First-principles data

Within PET-MAD-S 1.6 (machine-learned potential), Ti₂Li₄SiGeO₁₀ (P-4m2) (+3.6% biaxial strain in the (001) plane) is found to have a volume per atom of 11 Å3/atom.
Within GGA-PBE, Ni₃Pt₃FeCu (P-4m2) is found to have a volume per atom of 13 Å3/atom.
VC (P-6m2) (-2% biaxial strain in the (0001) plane) was studied in MACE-MPA-0 (machine-learned potential), where its volume per atom equals 9 Å3/atom. Measurements on unstrained VC (Fm-3m) find a volume of 9.14 Å³/atom (diffraction).
Within GGA-PBE, Al3P2As (Imm2) is found to have a volume per atom of 22 Å3/atom.
Within GGA-PBEsol, ScAlN2 (P4/mmm) is found to have a volume per atom of 10 Å3/atom.
LaBiAl2O6 (P42/mcm) was studied in PET-OMat-S+D3(BJ) (machine-learned potential), where its volume per atom equals 11 Å3/atom.
Within optB88-vdW, wurtzite BP is found to have a volume per atom of 12 Å3/atom. Experiment gives BP (F-43m) a volume of 11.68 Å³/atom (diffraction).
Within PET-MAD-S 1.6 (machine-learned potential), Al₂GaInN₄ (Cm) (+3% uniaxial strain along [001]) is found to have a volume per atom of 12 Å3/atom.
Within GGA-PBEsol, 8H-ZnS is found to have a volume per atom of 19 Å3/atom. Experiment gives ZnS (P63mc) a volume of 19.71 Å³/atom (8-layer polytype, diffraction).
InB₇N₈ (P-6m2) was studied in PBE+D3(BJ), where its volume per atom equals 11 Å3/atom.
Ir₂Ru (Amm2) was studied in PET-OMat-S (machine-learned potential), where its volume per atom equals 14 Å3/atom.
SiGe3C4 (P-43m) (+3% biaxial strain in the (111) plane) was studied in GFN1-xTB (tight binding), where its volume per atom equals 13 Å3/atom.